Computed values

At the DFT (PBEsol) level, Cu2ZnSiS2Te2 (#5) shows an atomic volume of 21.4 A^3/atom.

At the PET-OMat-S (machine-learned potential) level, Ta5Ga6 (#65) shows an atomic volume of 16.6 A^3/atom.

According to DFT (PBEsol), Fe14MnCo (#139) has an atomic volume of 10.9 A^3/atom.

At the PET-OMat-S+D3(BJ) (machine-learned potential) level, CF4 phase II (at 3 GPa) shows an atomic volume of 11.1 A^3/atom. Measurements on CF4 (C2/c) at ambient pressure find a volume of 13.32 Å³/atom (diffraction).